r2SCAN+rVV10 gives Im-3m Nb(110) on F-43m ZnSe(110) a closest atomic contact across the interface of 2.64 Å and an interfacial dipole of 0.449 eV.
r2SCAN+rVV10 gives monolayer SiH stacked on monolayer ZrSSe (remark: unreliable, as it has next to no gap) an areal binding energy of 8.69 meV/Å^2, an interlayer distance d of 2.73 Å and an interfacial dipole of -0.0718 eV.
r2SCAN+rVV10 gives P63/mmc Ti2GaN(0001) on P63mc AlN(0001)B, fit 3 (remark: this method failed a lab check: work of separation) a work of interfacial separation of 4.69 J/m^2.
r2SCAN+rVV10 gives Pnma BaBr2(001) on P63/m AcBr3(10-10) a work of interfacial separation of 0.385 J/m^2, a closest atomic contact across the interface of 3.37 Å and an interfacial dipole of -0.535 eV.
r2SCAN+rVV10 with HSE06 band edges predicts that RbCl (100) on a BaS (100) substrate has a band offset VBM(RbCl) − VBM(BaS) of -2.56 eV and a band offset CBM(RbCl) − CBM(BaS) of 0.667 eV.
r2SCAN predicts that CuAl$_{2}$SiBS$_{7}$ [P3$_{1}$, #144] has a net spin moment of 0.00 Bohr magnetons per atom.
HSE06+SOC gives the Ga$_{0.4375}$In$_{0.5625}$As–AlSb$_{0.0625}$As$_{0.9375}$ heterointerface, pseudomorphic on InP(001) a band offset CBM(AlAs$_{0.9375}$Sb$_{0.0625}$) − CBM(In$_{0.5625}$Ga$_{0.4375}$As) of 0.632 eV, a band offset VBM(In$_{0.5625}$Ga$_{0.4375}$As) − VBM(AlAs$_{0.9375}$Sb$_{0.0625}$) of 0.326 eV, a calculated band gap of Ga0.4375In0.5625As of 0.601 eV and a calculated band gap of AlSb0.0625As0.9375 of 1.56 eV.
G0W0 with spin-orbit coupling gives columbite-type stannic oxide a calculated E$_{gap}$ of 3.60 eV. Measurements on SnO2 (Pbcn) find a band gap of 3.74 eV (film, optical transmission).
r2SCAN+rVV10 with HSE06 band edges gives an In (101)/BaO (100) Schottky contact (remark: this method failed a lab check: a barrier's change between two metals on one substrate) a barrier height Φ$_{Bn}$ of 0.610 eV and a barrier height Φ$_{Bp}$ of 2.62 eV.
r2SCAN+rVV10 with HSE06 band edges gives RbI (110) on a rhombohedral GeTe (11$\bar{2}$0) substrate a band offset VBM(RbI) − VBM(GeTe) of -2.04 eV and a band offset CBM(RbI) − CBM(GeTe) of 1.86 eV.
r2SCAN+rVV10 gives Mo (110) bonded to C-terminated MoC (0001) a work of separation (WoS) of 8.34 J/m^2, a metal–substrate work of adhesion W$_{a}$ (not exceeding 2σ_metal) of 6.74 J/m^2, a contact angle of 0 deg and an equilibrium interfacial distance d$_{0}$ of 1.39 Å.
r2SCAN+rVV10 gives HfRu (110) deposited on BaSnO$_{3}$ (100), coincidence cell 3 (remark: this method failed a lab check: work of separation) a work of interfacial separation of 3.28 J/m^2.
r2SCAN+rVV10 with HSE06 band edges gives CaPtF$_{6}$ (11$\bar{2}$0) on a PbS (100) substrate a band offset VBM(CaPtF$_{6}$) − VBM(PbS) of -3.80 eV and a band offset CBM(CaPtF$_{6}$) − CBM(PbS) of 0.403 eV.
r2SCAN+rVV10 predicts that MgCl$_{2}$ (0001) deposited on HfS$_{2}$ (0001) has a work of interfacial separation of 0.239 J/m^2, a closest atomic contact across the interface of 3.69 Å and an interfacial dipole of -0.0186 eV.
r2SCAN gives Na$_{3}$CuTa$_{4}$O$_{12}$ [P4$_{2}$/nmc, #137] a misfit strain for the best symmetry-preserving match to Si(001) of 0.3 %, an area of the smallest cell lattice-matched to silicon (001) to within 2% of 59 Å², an ε$_{misfit}$ for the best simple lattice match to Si(001) without symmetry breaking of 0.3 % and an in-plane strain for the best simple epitaxial match to the silicon (001) substrate of 0.3 %.
r2SCAN+rVV10 with HSE06 band edges predicts that monolayer WSi2N4 on Pt(111) (remark: this method failed a lab check: a barrier's change between two contacts, against spectra) has a barrier height Φ$_{Bn}$ of 2.01 eV and a barrier height Φ$_{Bp}$ of 0.681 eV.